Computed values

PET-OMat-S (machine-learned potential) run on BaSrCuAs2 (Cmc21) (remark: doubtful: it relaxed to a cell whose proportions differ from the given one's by over 8%) finished: volume = 29.6 Å³/atom
PET-OMat-S (machine-learned potential) run on hexagonal dilithium peroxide finished: volume = 8.3 Å³/atom; vs experiment: volume 8.47 Å³/atom (diffraction)
DFT (LDA) run on V3Ni (Pm-3n) finished: volume = 11.9 Å³/atom
PET-OMat-S (machine-learned potential) run on VTa₃Nb₂C₃ (P3m1, trigonal) finished: volume = 13.6 Å³/atom
DFT-PBEsol run on In4GaP4As (I-4m2), at 1 GPa finished: volume = 24.4 Å³/atom
PET-OMat-S (machine-learned potential) run on Si₂C₃ (I4̄m2, tetragonal), at 10 GPa finished: volume = 9.2 Å³/atom
DFT-HSE06 run on Ag₂InSnSb₂ (R3m, rhombohedral) finished: volume = 25.8 Å³/atom
MACE-MPA-0 (machine-learned potential) run on BaSr2H3O3Br3 (R3) finished: volume = 21.4 Å³/atom
optPBE-vdW run on Cu2Sc2STe3 (C2), +1.5% biaxial strain in the (100) plane finished: volume = 24.4 Å³/atom
r2SCAN+D4 run on MgHg₂Zn₃S₆ (P3m1, trigonal) finished: volume = 21.9 Å³/atom
DFT-r2SCAN run on CaNi₂AgZn₂ (P3̄m1, trigonal) finished: volume = 16.6 Å³/atom
OFR2 run on Mg₂NiO₃ (Immm, orthorhombic), -0.5% uniaxial strain along [100] finished: volume = 9.1 Å³/atom